Simulation summary

| Compound | Space group | experiment | Method | Calculated E_gap [eV] |
|---|---|---|---|---|
| Sr2YTaO6 | P21/c | band gap = 4.7 eV (powder, diffuse reflectance) | GW (G0W0 from r²SCAN) | 6.2 |
| SrGa2 | P6/mmm | - | r2SCAN meta-GGA | 0.0 |
| monoclinic BaPt2Sb2 (barium platinum antimonide) | C2/m | BaPt2Sb2 (CaBe2Ge2 type, P4/nmm): band gap = 0 eV (a metal, no gap) | r²SCAN+rVV10 | 0.0 |
| monoclinic HfTeSe4 | P2/m | - | HSE06 hybrid DFT | 1.2 |
| trigonal Cs3LiPu2Cl9 (cesium lithium plutonium chloride) | P-3m1 | - | HSE06 hybrid DFT | 0.0 |
| monoclinic ruthenium oxide | C2/m | RuO2 (P42/mnm): band gap = 0 eV (a metal, no gap) | HSE06 hybrid DFT | 0.8 |
| monoclinic KCuTeBr6 | C2 | - | HSE06 hybrid DFT | 2.2 |
| tetragonal intermetallic LaMgIn3 | I-4m2 | - | r2SCAN meta-GGA | 0.0 |
| cubic SrNiSi (strontium nickel silicide) | P2_13 | - | HSE06 hybrid DFT | 0.0 |
| Li2CaMoF8 | I-4 | - | HSE06 hybrid DFT | 3.6 |
| orthorhombic intermetallic RuRh5Pt6 | Immm | - | r2SCAN meta-GGA | 0.0 |
| monoclinic C8H6CrO3 | P2_1/c | - | r²SCAN+rVV10 | 3.6 |